KGe3P3 [Pmc21], -1.2% biaxial strain in the (001) plane by HSE03 => calculated Eg 1.39 eV
Sn2CaSrO6 [Fm-3m] by HSE => calculated Eg 3.39 eV
Hg2ZnS2Se [Imm2] by GGA-PBE (remark: doubtful: the gap is so narrow that the bands may be crossed or inverted) => calculated Eg 0.11 eV
Sc2GaInN4 [P3m1], 40% unlike-species pairs, P3m1 ordering by RPBE => calculated Eg 1.51 eV
In6WO12 [R-3], +1% uniaxial strain along [11-20] by HSE06@PBE => calculated Eg 3.55 eV
Ta2O5 [Pbam] by GGA-PBE => calculated Eg 3.07 eV; vs lab value: Ta2O5 (phase not stated): band gap 4.0 eV
ilmenite TiCdO3 by HSEsol => calculated Eg 4.60 eV; vs lab value: TiCdO3 (R-3): band gap 3.98 eV (film, 125.07 nm, UV-Vis transmission)
Mg2CdZnO4 [P4mm], -0.8% uniaxial strain along [110] by PBE0@PBE => calculated Eg 2.73 eV
PbSeO3, sheet, isotropic in-plane strain of +0.75% by PBE0@PBE => calculated Eg 5.63 eV
Al3Ga3In2N8 [Pm], (001) biaxial strain, ε = -1% by HSE06@PBE => calculated Eg 2.19 eV
rock-salt KCl [Fm-3m] by HSEsol => calculated Eg 6.48 eV; vs lab value: band gap 8.5 eV
LiKS2 [P6_3/mmc] by GW (G0W0@PBE) => calculated Eg 2.69 eV
cubic ZnKF3, -0.75% [001] uniaxial strain by GW (G0W0@PBE) => calculated Eg 7.28 eV
BN [P-6m2], at p = 4 GPa by GW (G0W0@PBE) => calculated Eg 5.94 eV; vs lab value: BN (P-6m2) at ambient pressure: optical gap 6.04 eV (deep-UV cryogenic micro-photoluminescence of the exciton)
InAl2Sc3Y2N8 [Pmm2], shear strain of +3.6% between the [100] and [010] directions by r²SCAN => calculated Eg 1.03 eV
Co6NbTa [Fm-3m] by GGA-PBEsol => calculated Eg 0.00 eV
MgHfO3 [P4mm] by r2SCANh => calculated Eg 3.35 eV
AlPO4 [I-4] by HSE => calculated Eg 7.56 eV; vs lab value: AlPO4 (phase not stated): optical gap 8.1 eV
Sc4YN5 [C2/m], (001) biaxial strain, ε = -1% by PBE0 => calculated Eg 1.54 eV
Zn7S2Se5 [R3m] by GGA-PBE => calculated Eg 1.19 eV
Mn2CoFe [Fm-3m], same cell size and shape as FeCoPd2 by GGA-PBE => calculated Eg 0.00 eV
rock-salt ZnO [Fm-3m] by mBJ => calculated Eg 2.84 eV; vs lab value: ZnO (phase not stated): band gap 3.35 eV (bulk literature value)
Ge2V2Te5 [P3m1] by vdW-DF-C09 => calculated Eg 0.00 eV
Al2MgS2Se2 [R-3m], biaxially strained by -2.4% in the (0001) plane, cell otherwise fixed by HSE => calculated Eg 3.21 eV